CsSc4Zr3N8 (R-3m) by r2SCAN -> computed band-gap energy 0.0 eV
(CPSF6)(C2PF6)(C2SF6)14 (P1) by r2SCAN+rVV10 -> density 2.43 g/cm^3, energy above the lowest-energy combination of other phases 566 meV atom⁻¹, E_coh per atom 3.81 eV/atom
MgVOsIr (Pmma) by r2SCAN -> magnetic moment 0.0 μB per atom
NaBa2Sc2Os6Si6 (I4/mmm) by r2SCAN -> density 7.78 g/cm^3, E_coh per atom 5.85 eV/atom, density of states at the Fermi level 0.431 per eV per atom
W8CdZn (C2/m) by r2SCAN -> magnetic moment 0.0 μB per atom
La2OTe2 (P21/c) by r2SCAN -> magnetic moment 0.0 μB per atom
erbium orthoaluminate (Pnma), H interstitial (H_i) by r2SCAN, against HSE06's band edges (remark: 4f levels left out) -> donor ionization energy 3.06 eV, defect acceptor level above the valence band edge 4.70 eV, distance of the deepest charge transition level from the closer band edge 3.06 eV, formation energy of interstitial H⁺ with the Fermi level at the valence band maximum (H2 gas reference) -1.19 eV
zirconium (R-3m) by r2SCAN -> magnetic moment 0.0 μB per atom
Li2AgI3 (Cmc21) by r2SCAN+rVV10 -> G 5 GPa, elastic modulus 13 GPa
Sn2TeI2 (R-3m), H interstitial (H_i) by r2SCAN+rVV10, against HSE06's band edges -> donor ionization energy 0.97 eV, defect acceptor level above the valence band edge 0.27 eV, distance of the deepest charge transition level from the closer band edge 0.27 eV, ΔE_form(H_i, q = +1) at the VBM 1.57 eV
Cs2HgSnTe4 (I-42m) by r2SCAN+rVV10 -> G 10 GPa, elastic modulus 26 GPa
YMg2 (Fd-3m), H interstitial (H_i) by r2SCAN -> Δμ_tot of the cell upon incorporation of a single H atom 0.00 μB
B2 MgRh by r2SCAN+rVV10 -> G 68 GPa, elastic modulus 175 GPa
(100)-oriented Sr4Ti5O14 surface (C2/m) by r2SCAN+U -> ionization energy 5.5 eV
CaNi4Zn9 (I4/mcm) by r2SCAN -> heat of formation -0.2 eV/atom
LiY4AlSi2 (I4/mcm) by r2SCAN -> density 3.81 g/cm^3, energy above the lowest-energy combination of other phases 35 meV atom⁻¹, E_coh per atom 4.47 eV/atom, density of states at the Fermi level 0.64 per eV per atom
Ba5As3 (P63/mcm), (0001) surface by r2SCAN+rVV10 (remark: may be polar) -> surface energy γ 0.6 J/m^2
Ta8Mo4AsSe23 (P1) by r2SCAN+rVV10 -> heat of formation -0.8 eV/atom
Mn(OH)F (P-3m1) by r2SCAN+U+rVV10 -> bulk modulus 49 GPa
KB21H18 (P63/m) by r2SCAN -> V/N 10 Å³/atom [measured: KB21H18 (C2): volume 9.38 Å³/atom (diffraction)]
(001)-oriented Hf2Zr3Ru4Pt2 surface (I4/mmm), slab: large by BEEF-vdW, on RPBE's structures -> H adsorption energy (BEEF-vdW) -0.28 eV, BEEF-vdW adsorption energy of OH 0.05 eV, BEEF-vdW adsorption energy of H relative to that of OH -0.33 eV
MAX-phase niobium gallium carbide by r2SCAN -> magnetic moment 0.0 μB per atom
Ta3CdP2S2 (P-3m1) by r2SCAN -> elongation of the Wulff polyhedron 1, equilibrium crystal shape (ECS) flatness 26.21, relative area of the most exposed facet family in the Wulff construction 93 %, equilibrium morphology sphericity 0.25
VSb2 (I4/mcm) by r2SCAN -> V/N 21 Å³/atom [measured: volume 20.18 Å³/atom (293 K, diffraction)]
Ag3Al5S9 (Cc) by r2SCAN+rVV10 -> density 3.44 g/cm^3, energy above the lowest-energy combination of other phases 61 meV atom⁻¹, E_coh per atom 4.23 eV/atom
C2SF6 (Cm), no spin by r2SCAN+rVV10 -> density 2.41 g/cm^3, E_coh per atom 3.79 eV/atom
(001)-oriented AcTaO4 surface (Pnma) by r2SCAN+rVV10 -> ionization energy 6.7 eV
Ba3SrZr4O11Te (P4/nmm), (110) surface by r2SCAN (remark: may be polar) -> surface energy γ 1.0 J/m^2
Ba2Pr2Bi3 (R-3m) by r2SCAN+rVV10 -> E_exfol 34.1 meV/Å², non-dispersion part of the exfoliation energy 27.1 meV/Å²
(011)-oriented TaMo7N12 surface (Cm) by r2SCAN -> surface energy γ 2.0 J/m^2
Mn4Pd9In3 (I4/mmm) by r2SCAN -> V/N 16 Å³/atom
CaGe3 (R-3m) by r2SCAN+rVV10 -> G 41 GPa, elastic modulus 99 GPa